Calculated properties

PBE run on orthorhombic Mn₅NiP₄ (#36) finished: highest spin magnetic moment among all atomic sites = 2.310 μ_B
GLLB-SC run on ordered InTe₀.₂₅Se₀.₂₅S₀.₅, isolated sheet finished: hole effective mass (harmonic mean over directions) = 0.295 m0
r2SCAN run on tetragonal Sr₃CrTaO₇ (#107) finished: highest spin magnetic moment among all atomic sites = 2.770 μ_B
GFN1-xTB (tight binding) run on zinc-blende InAs (F-43m), +2% biaxial strain in the (001) plane, other dimensions held (remark: without LO-TO splitting) finished: maximum zone-center phonon frequency (no LO-TO splitting) = 212 1/cm [expt.: unstrained InAs (F-43m): highest zone-centre phonon 221.8 cm⁻¹ (polycrystal, 295 K, micro-Raman)]
HSE06@PBE run on monoclinic ordered Rb₀.₅Na₀.₅HO (#6) finished: theoretical minimum direct band gap = 4.343 eV
PW91 run on hexagonal Ta₅Si₃, -1% (0001) biaxial strain finished: DOS near EF (about ±0.4 eV) = 0.614 states/eV per atom
PET-OMat-S+D3(BJ) (machine-learned potential) run on orthorhombic LiAuS (#70), +3% (100) biaxial strain finished: average volume per atom = 19 Å3/atom [expt.: unstrained LiAuS (Fddd): volume 18.69 Å³/atom (153 K, diffraction)]
rev-vdW-DF2 run on WCrSe4 (P-6m2) finished: hole effective mass (harmonic mean over directions) = 1.427 m0, Hill-averaged shear modulus GH = 35.17 GPa, polycrystalline Young's modulus (Hill) = 85.18 GPa, elastic tensor component C11 = 178.8 GPa, elastic tensor component C12 = 42.28 GPa